Calculated properties

Q: What does PBE give for CuPt-ordered GaAlAs2 (space group R3m)?
A: The calculated largest eigenvalue gap in the neighborhood of the Fermi level is 0.839 eV and the calculated HOMO-LUMO gap is 0.839 eV.

Q: What does PBEsol give for V$_{Sc}^{0}$ in tetragonal scandium indium nitride (ScInN$_2$) (space group P4/mmm, no. 123) (32-atom supercell)?
A: The mean outward relaxation of the nearest neighbours around the defect is 0.145 Å and the max. displacement of host atoms is 0.152 Å.

Q: What does LDA give for Sb substituting for S (next to 3 Ga) in InGaS2 (space group R3m) (7.14% Sb) (remark: doubtful)?
A: The total magnetization of the cell is 0.000 μ_B and the max. atomic spin moment m$_s$ is 0.000 μ_B.

Q: What does PBEsol give for V$_{Ga}^{0}$ in rhombohedral indium gallium oxide (InGaO$_3$) (space group R$\bar{3}$, no. 148) (40-atom supercell)?
A: The total magnetization of the cell is 2.999 μ_B and the max. atomic spin moment m$_s$ is 0.374 μ_B.

Task: estimate the r²SCAN result for a 2D slab of gallium monoselenide.
Answer: ionization energy 6.11 eV

Q: What does PBEsol give for the cubic intermetallic Li$_2$AuSn (110) surface (space group F$\bar{4}$3m, no. 216) (9.1-Å-thick slab)?
A: The calculated band gap is 0.00 eV.

Task: estimate the PET-MAD-S 1.6 (machine-learned potential) result for triclinic yttrium scandium gallium nitride (YSc$_2$GaN$_4$) (space group P1, no. 1).
Answer: cell volume per atom 11.8 Å³/atom

Q: What does PBE give for trigonal intermetallic CoNiAl (space group P3m1, no. 156)?
A: The net magnetization is 0.42 μ_B/atom.

Task: estimate the PBEsol result for V$_{C}^{0}$ (next to 3 Hf and 3 Mo) in rhombohedral hafnium molybdenum carbide (Hf$_3$MoC$_4$) (space group R$\bar{3}$m, no. 166) (32-atom supercell).
Answer: DOS near E$_F$ (about ±0.4 eV) 0.246 states/eV per atom

Task: estimate the PBEsol result for HgTe (space group F-43m).
Answer: lattice parameter a 6.510 Å, ρ 7.903 g cm⁻³, mean nearest-neighbour (NN) spacing 2.819 Å and minimum interatomic distance 2.819 Å
In experiments on HgTe (F-43m), a = 6.453 Å and the density is 8.17 g/cm³.

Q: What does optB86b-vdW give for V$_{Hf}^{0}$ in t-hafnium(IV) oxide (Hf-rich case, periodic cell with 24 atoms) (remark: doubtful: it includes the strain energy of another functional's geometry)?
A: The ΔE$_f$ is 16.81 eV.

Task: estimate the PBE+D3 result for the orthorhombic Ga$_3$PAs$_2$ (100) surface (space group Imm2, no. 44) (4.0-Å-thick slab).
Answer: EA 3.66 eV